Simulation summary

Cu₂CdGeSeTe₃ (#8) | MACE-MPA-0 (machine-learned potential) | bulk elastic modulus 44 GPa
NbMoS₂Se₂ (#187) | rVV10 | N(E) within ~0.2 eV of EF 0.611 states/eV per atom | VRH shear modulus G 26.55 GPa | E_Hill 67.93 GPa | elastic modulus C11 162.9 GPa | elastic modulus C12 49.33 GPa | elastic modulus C13 13.51 GPa
TaVN₂ (#157) | GGA-PBEsol (remark: doubtful) | N(E) within ~0.4 eV of EF 0.236 states/eV per atom
PtNi (#166) | GGA-PBEsol | N(E) within ~0.2 eV of EF 1.469 states/eV per atom | Fermi velocity averaged over the Fermi surface 3.365 10⁵ m/s | spin polarization P close to the Fermi level -64.02 % | maximum spin magnetic moment on a single atom 0.777 μ_B [measured: Ni0.5Pt0.5 (alloy, Fm-3m): ordered moment 0.28 μB (for Ni, magnetic diffuse neutron scattering)]
Ba₂In₂O₅ (#46), uniaxial strain ∥ [100]: +1.2% | GGA-PBEsol | elastic strain energy 0.649 meV/atom | uniaxial stress (tension positive) 1.040 GPa
ZrSn2S3Se3 (P3m1) | rVV10 | reciprocal of the direction-averaged inverse hole effective mass 0.588 m₀ | VRH shear modulus G 18.89 GPa | E_Hill 48.11 GPa | elastic modulus C11 108.9 GPa | elastic modulus C12 28.49 GPa
Ba₂OPo (#129) | AM05 | reciprocal of the direction-averaged inverse hole effective mass 0.571 m₀
Rb2CaMgSb2 (P-4m2) | DD-r2SCANH | calculated bandgap 2.3 eV